First-principles data

| Formula | Space group | Theory | Volume per atom [Å^3/atom] | experimental value |
|---|---|---|---|---|
| monoclinic ordered In<sub>0.2</sub>Al<sub>0.8</sub>P<sub>0.4</sub>Sb<sub>0.6</sub> | Cm | DFT (r2SCAN) | 26.4 | - |
| monoclinic strontium metavanadate | C2/m | DFT (PBEsol) | 12.9 | SrV2O6 (Pnma): volume 12.49 Å³/atom (diffraction) |
| rhombohedral CaZnCdTeO<sub>6</sub> | R3 | SevenNet-0 (machine-learned potential) | 13.0 | - |
| monoclinic nickel dichloride | P2<sub>1</sub>/c | r2SCAN+rVV10 | 20.0 | NiCl2 (R-3m): volume 20.31 Å³/atom (diffraction) |
| monoclinic Zr<sub>2</sub>VS<sub>4</sub>Te<sub>2</sub> | Cm | rVV10 | 25.5 | - |
| trigonal SrMgZn<sub>2</sub>Si<sub>2</sub> | P-3m1 | DFT (PBEsol) | 19.5 | - |
| monoclinic ordered Sn<sub>0.5</sub>Ge<sub>0.25</sub>Si<sub>0.25</sub>O<sub>2</sub> | P2/m | DFT (r2SCAN) | 10.3 | - |
| orthorhombic ScNiGa | Imma | DFT (r2SCAN) | 15.0 | - |
| orthorhombic TiCoP | Pnma | DFT (r2SCAN) | 12.0 | - |
| rhombohedral Y<sub>2</sub>AlIr<sub>3</sub> | R-3m | DFT (r2SCAN) | 17.9 | - |
| tetragonal CrRh<sub>8</sub> | I4/mmm | DFT (r2SCAN) | 13.5 | - |
| orthorhombic BaLaMg<sub>5</sub>Si<sub>3</sub> | Imm2 | DFT (r2SCAN) | 24.0 | - |
| rhombohedral CaLa<sub>2</sub>ZrO<sub>6</sub> | R-3 | hybrid DFT (HSE06) | 14.9 | - |
| monoclinic Rb<sub>2</sub>BaCd<sub>2</sub>SeS<sub>3</sub> | Cm | hybrid DFT (HSE06) | 32.7 | - |
| tetragonal CdHgSiSe<sub>4</sub> | I-4 | WC | 24.8 | - |
| orthorhombic Ag<sub>2</sub>In<sub>2</sub>GaSn<sub>3</sub> | C222 | DFT (r2SCAN) | 23.3 | - |